According to PBEsol, HfVN2 (space group P4/mmm) (spins ferromagnetic) has an a-axis lattice constant of 3.060 Å, a lattice parameter c of 4.334 Å, a crystallographic density Dx of 10.53 g/cm³ and a mean nearest-neighbour (NN) spacing of 2.164 Å.

According to PBE, Si2CGe (space group Pmn21, no. 31) (-2.25% biaxial strain in the (001) plane) has an a-axis lattice constant of 3.360 Å, a unit-cell edge length b of 7.006 Å, a lattice parameter c of 4.995 Å, a crystallographic density Dx of 3.977 g/cm³, a mean nearest-neighbour (NN) spacing of 2.016 Å and a minimum distance from C to its nearest neighbors of 1.901 Å.

At the PBEsol level, wurtzite ZnS (-2.4% biaxial strain in the (0001) plane) shows an a-axis lattice constant of 3.693 Å, a lattice parameter c of 6.306 Å, a crystallographic density Dx of 4.346 g/cm³, a mean nearest-neighbour (NN) spacing of 2.293 Å, a minimum distance from S to its nearest neighbors of 2.293 Å and a distance from S to its farthest first-shell neighbor of 2.310 Å. When unstrained ZnS (wurtzite 2H, P63mc) is measured, the density is 4.09 g/cm³ (X-ray density). When unstrained ZnS (wurtzite, P63mc) is measured, a = 3.82, c = 6.25 Å.

According to PBEsol, RuCuAl2 (space group Amm2) (-3% biaxial strain in the (001) plane) has an a-axis lattice constant of 2.937 Å, a unit-cell edge length b of 5.775 Å, a lattice parameter c of 18.13 Å, a crystallographic density Dx of 7.081 g/cm³, a mean nearest-neighbour (NN) spacing of 2.530 Å and a minimum distance from Cu to its nearest neighbors of 2.555 Å.

At the PBE level, rutile GeO2 shows an a-axis lattice constant of 4.486 Å, a lattice parameter c of 2.908 Å, a crystallographic density Dx of 5.938 g/cm³, a mean nearest-neighbour (NN) spacing of 1.901 Å, a minimum distance from O to its nearest neighbors of 1.901 Å and a distance from O to its farthest first-shell neighbor of 1.948 Å. In experiments on GeO2 (P42/mnm), a = 4.395, c = 2.852 Å (argutite (tetragonal)) and the density is 6.3 g/cm³ (tetragonal).

According to r2SCAN, IrCuAl4 (space group P4/mmm) has an a-axis lattice constant of 4.299 Å, a lattice parameter c of 5.406 Å, a crystallographic density Dx of 6.044 g/cm³ and a mean nearest-neighbour (NN) spacing of 2.539 Å.

According to PBE, Cs2PtAuO6 (space group Fm-3m, no. 225) has an a-axis lattice constant of 8.517 Å, a crystallographic density Dx of 8.105 g/cm³, a mean nearest-neighbour (NN) spacing of 2.213 Å, a minimum distance from Pt to its nearest neighbors of 1.973 Å and a distance from Pt to its farthest first-shell neighbor of 1.973 Å.

According to rev-vdW-DF2, CuGeSb2S5 (space group P3m1, no. 156) (+0.5% biaxial strain in the (0001) plane) has an a-axis lattice constant of 3.814 Å, a lattice parameter c of 14.85 Å, a crystallographic density Dx of 4.792 g/cm³, a mean nearest-neighbour (NN) spacing of 2.619 Å, a minimum distance from S to its nearest neighbors of 2.506 Å and a distance from S to its farthest first-shell neighbor of 2.879 Å.

According to rev-vdW-DF2, HfSi3C2Ge2 (space group P3m1) (at 6 GPa) has an a-axis lattice constant of 3.011 Å, a lattice parameter c of 14.84 Å, a crystallographic density Dx of 6.157 g/cm³ and a mean nearest-neighbour (NN) spacing of 2.122 Å.

At the PBE level, NbWO4 (space group Cmmm, no. 65) (-1.6% uniaxial strain along [100]) shows an a-axis lattice constant of 6.925 Å, a unit-cell edge length b of 7.093 Å, a lattice parameter c of 2.819 Å, a crystallographic density Dx of 8.171 g/cm³, a mean nearest-neighbour (NN) spacing of 2.000 Å and a minimum distance from Nb to its nearest neighbors of 2.048 Å.

At the PBE+U level, Ba3MnTaO7 (space group Aea2, no. 41) shows an a-axis lattice constant of 5.741 Å, a unit-cell edge length b of 5.741 Å and a lattice parameter c of 22.36 Å.

According to PBEsol, CoAg (space group P3m1, no. 156) has an a-axis lattice constant of 2.681 Å, a lattice parameter c of 8.793 Å, a crystallographic density Dx of 10.12 g/cm³, a mean nearest-neighbour (NN) spacing of 2.524 Å, a minimum distance from Ag to its nearest neighbors of 2.681 Å and a distance from Ag to its farthest first-shell neighbor of 2.931 Å.

At the PBEsol level, MgGeO2 (space group Amm2, no. 38) (at 15 GPa) shows an a-axis lattice constant of 2.908 Å, a unit-cell edge length b of 3.018 Å, a lattice parameter c of 9.303 Å, a crystallographic density Dx of 5.244 g/cm³, a mean nearest-neighbour (NN) spacing of 1.953 Å and a minimum distance from Ge to its nearest neighbors of 1.907 Å.

At the LDA level, Cu2InAlO4 (space group C2/m, no. 12) (+1.6% uniaxial strain along [010]) shows an a-axis lattice constant of 11.38 Å, a unit-cell edge length b of 3.071 Å, a lattice parameter c of 5.356 Å, a crystallographic density Dx of 5.968 g/cm³, a mean nearest-neighbour (NN) spacing of 1.866 Å and a minimum distance from O to its nearest neighbors of 1.816 Å.

At the r2SCAN level, YSc5N6 (space group P-3m1, no. 164) shows an a-axis lattice constant of 3.236 Å, a lattice parameter c of 15.86 Å, a crystallographic density Dx of 4.592 g/cm³ and a mean nearest-neighbour (NN) spacing of 2.281 Å.

According to rVV10, SiC (space group P3m1) has an a-axis lattice constant of 2.818 Å, a lattice parameter c of 10.18 Å, a crystallographic density Dx of 2.852 g/cm³, a mean nearest-neighbour (NN) spacing of 1.804 Å and a smallest separation between any silicon atom and another atom of 1.776 Å. In the lab, SiC (phase not stated) shows a density of 3.2 g/cm³ (fibre).

At the PBE level, MnCoAlSi (space group F-43m, no. 216) shows an a-axis lattice constant of 5.638 Å, a crystallographic density Dx of 6.262 g/cm³, a mean nearest-neighbour (NN) spacing of 2.441 Å, a minimum distance from Al to its nearest neighbors of 2.441 Å and a distance from Al to its farthest first-shell neighbor of 2.441 Å.

According to PBEsol, NaCoZr2F11 (space group C2/m, no. 12) has an a-axis lattice constant of 9.087 Å, a unit-cell edge length b of 6.713 Å, a lattice parameter c of 7.753 Å, a crystallographic density Dx of 3.704 g/cm³, a mean nearest-neighbour (NN) spacing of 2.035 Å and a conventional unit-cell parameter β of 116.2 degrees. In experiments on NaCoZr2F11 (C2/m), a = 9.037, b = 6.7, c = 7.725 Å (diffraction, on the paper's own axes).

At the PBEsol level, tetragonal Ru2Si3 (+0.75% biaxial strain in the (001) plane) shows an a-axis lattice constant of 5.592 Å, a lattice parameter c of 8.793 Å, a crystallographic density Dx of 6.919 g/cm³, a mean nearest-neighbour (NN) spacing of 2.328 Å, a minimum distance from Si to its nearest neighbors of 2.304 Å and a distance from Si to its farthest first-shell neighbor of 2.431 Å. In the lab, unstrained Ru2Si3 (tetragonal, P-4c2) shows a = 5.52 Å and a density of 6.96 g/cm³ (300 K).

At the PBE level, Zr3Mo3Bi2 (space group R32) shows an a-axis lattice constant of 7.659 Å, a lattice parameter c of 9.405 Å, a crystallographic density Dx of 10.21 g/cm³ and a mean nearest-neighbour (NN) spacing of 2.785 Å.

At the PBE level, wurtzite InAs (space group P63mc, no. 186) (at 1 GPa) shows an a-axis lattice constant of 4.339 Å, a lattice parameter c of 7.130 Å, a crystallographic density Dx of 5.421 g/cm³, a mean nearest-neighbour (NN) spacing of 2.660 Å, a minimum distance from As to its nearest neighbors of 2.660 Å and a distance from As to its farthest first-shell neighbor of 2.669 Å. In experiments on InAs (wurtzite, P63mc) at ambient pressure, a = 4.274 Å. In experiments on InAs (zincblende, F-43m) at ambient pressure, the density is 5.69 g/cm³ (300 K).

According to r2SCAN, Y3TiO6 (space group P-62m, no. 189) has an a-axis lattice constant of 6.829 Å, a lattice parameter c of 4.236 Å, a crystallographic density Dx of 3.985 g/cm³ and a mean nearest-neighbour (NN) spacing of 2.063 Å.

At the PBE level, LuAuGe (space group P63mc) (-0.5% uniaxial strain along [0001]) shows an a-axis lattice constant of 4.452 Å, a lattice parameter c of 7.135 Å, a crystallographic density Dx of 12.05 g/cm³, a mean nearest-neighbour (NN) spacing of 2.751 Å, a minimum distance from Lu to its nearest neighbors of 2.944 Å and a distance from Lu to its farthest first-shell neighbor of 3.567 Å. In the lab, unstrained LuAuGe (P63mc) shows a = 4.377, c = 7.117 Å (single crystal, 295 K, single-crystal X-ray diffraction).

According to PBE+U, La2Tm2NiO7 (space group C2/m, no. 12) has an a-axis lattice constant of 13.08 Å, a unit-cell edge length b of 3.857 Å, a lattice parameter c of 9.242 Å and a conventional unit-cell parameter β of 134.0 degrees.

At the PBE level, HfWN2 (space group P-6m2, no. 187) (+2.4% biaxial strain in the (0001) plane) shows an a-axis lattice constant of 3.037 Å, a lattice parameter c of 5.622 Å, a crystallographic density Dx of 14.44 g/cm³, a mean nearest-neighbour (NN) spacing of 2.214 Å, a minimum distance from W to its nearest neighbors of 2.180 Å and a distance from W to its farthest first-shell neighbor of 2.180 Å.

According to LDA, CdZn5S3Se3 (space group Cm, no. 8) (-1.5% biaxial strain in the (100) plane) has an a-axis lattice constant of 19.54 Å, a unit-cell edge length b of 3.823 Å, a lattice parameter c of 6.654 Å, a crystallographic density Dx of 5.196 g/cm³, a mean nearest-neighbour (NN) spacing of 2.346 Å and a minimum distance from Se to its nearest neighbors of 2.373 Å.

At the PBE level, C15 HfV2 (space group Fd-3m, no. 227) shows an a-axis lattice constant of 7.318 Å, a crystallographic density Dx of 9.502 g/cm³ and a mean nearest-neighbour (NN) spacing of 2.736 Å. In experiments on it, a = 7.397 Å (MgCu2 type) and the density is 9.3 g/cm³ (Laves C15).

At the LDA level, AuAg2In3 (space group Amm2, no. 38) shows an a-axis lattice constant of 4.406 Å, a unit-cell edge length b of 3.277 Å, a lattice parameter c of 16.08 Å, a crystallographic density Dx of 10.83 g/cm³ and a mean nearest-neighbour (NN) spacing of 2.849 Å.

According to r2SCAN, In3AlSb4 (space group Cm, no. 8) has an a-axis lattice constant of 29.96 Å, a unit-cell edge length b of 4.578 Å, a lattice parameter c of 7.903 Å, a crystallographic density Dx of 5.281 g/cm³ and a mean nearest-neighbour (NN) spacing of 2.772 Å.

According to rev-vdW-DF2, Pb2AsI (space group Amm2, no. 38) has an a-axis lattice constant of 4.575 Å, a unit-cell edge length b of 4.485 Å, a lattice parameter c of 12.86 Å, a crystallographic density Dx of 7.758 g/cm³, a mean nearest-neighbour (NN) spacing of 2.960 Å and a minimum distance from Pb to its nearest neighbors of 2.693 Å.

At the PBE level, TbFeGa4 (space group Cmcm, no. 63) shows an a-axis lattice constant of 4.107 Å, a unit-cell edge length b of 15.69 Å and a lattice parameter c of 6.508 Å.

According to rev-vdW-DF2, Sn4Si4C5Ge3 (space group P3m1, no. 156) (at 3 GPa) has an a-axis lattice constant of 3.410 Å, a lattice parameter c of 26.56 Å, a crystallographic density Dx of 5.372 g/cm³, a mean nearest-neighbour (NN) spacing of 2.088 Å, a minimum distance from Ge to its nearest neighbors of 2.267 Å and a distance from Ge to its farthest first-shell neighbor of 2.712 Å.